crystal  space group  case  theory  result  experimental value
LiO2 (lithium superoxide)  I4/mmm, No. 139  -  optB86b-vdW  calculated energy band gap 0.26 eV  -
Cs2PbI2F2  I4/mmm, No. 139  -  r²SCAN+rVV10  volume 33.1 Å^3/atom  -
InSn2Br5  P21/c  -  r²SCAN+rVV10  calculated energy band gap 2.36 eV  -
Zr2PoO6  P-31m, No. 162  -  r²SCAN  E_form -2.74 eV/atom  -
SrCaPd  Pnma, No. 62  -  GGA-PBE  bulk modulus (K) 33 GPa; shear modulus G 13 GPa; Young's modulus 35 GPa  -
PbClF  F-43m  -  r²SCAN, of the electrons alone, at long wavelengths  refractive index (RI) 1.933; birefringence Δn 0.000  PbClF (P4/nmm): refractive index 2.15 (single crystal, at 420 nm)
c-zirconium dioxide  -  -  r²SCAN  highest Γ-point phonon frequency without LO–TO splitting 575 cm^-1; strongest IR peak wavenumber 245 cm^-1; ratio of strongest-line to total infrared intensity (I_max/I_tot) 100 %; IIR of the most intense line 3990 km/mol per formula unit; ΣI_IR/V (all modes) 121.29 km/mol per Å³  ZrO2 (monoclinic, P21/c): highest zone-centre phonon 753 cm⁻¹ (powder, Raman spectroscopy)
zircon-type thorium germanate  -  -  an independent-particle absorption spectrum (r²SCAN, shifted to HSE06's gap)  abs. coeff. (589 nm) 0.00 per μm; Δn(589 nm) 0.061; calculated blueshift of the optical absorption onset from the electronic band gap 0.28 eV  -
CaSnAs  P4/nmm  -  r²SCAN  phonon-limited resistivity at room temperature along the most conductive direction (r2SCAN) 23.57 μΩ-cm; ρ_max/ρ_min over crystal directions in r2SCAN 5.72; electrical resistivity due to phonon scattering at 77 K, calculated with Ziman's formula and the r2SCAN functional 6.62 μΩ-cm; r2SCAN phonon-limited TCR at room temperature 0.35 % per K; Drude relaxation time at room temperature (r2SCAN) 8.0 fs; unscreened plasma frequency ωp from the r²SCAN functional 4.34 eV  -
Pt2ZnGa2Si  P-4m2, No. 115  wavelength: 532, thickness: 10  GGA-PBEsol  C*ab 25; flat-surface absorptance averaged over the solar spectrum 26 %; luminous transmittance in daylight (10 nm film) 48 %; width of the energy window where the principal components of Re ε differ in sign 0.00 eV; absolute reflectance anisotropy between polarizations at 532 nm 9 points  -
Cs2MnGeCl6  Amm2, No. 38  -  HSE  calculated energy band gap 2.78 eV  -
Ra2BaF6  P-3m1, No. 164  -  HSE  calculated minimum direct band gap 8.19 eV  -
Cs2AgMoCl6  Fm-3m, No. 225  -  HSE  volume 28.7 Å^3/atom  -
ZnBeSe2  Pmc2_1, No. 26  -  HSE  E_form -0.88 eV/atom  -
BeAl2Po4  I-4, No. 82  -  G0W0 with spin-orbit coupling  calculated energy band gap 1.17 eV  -
NaMgAl(CN2)F4  Pnma  -  r²SCAN  ε_elec from r2SCAN 2.32  -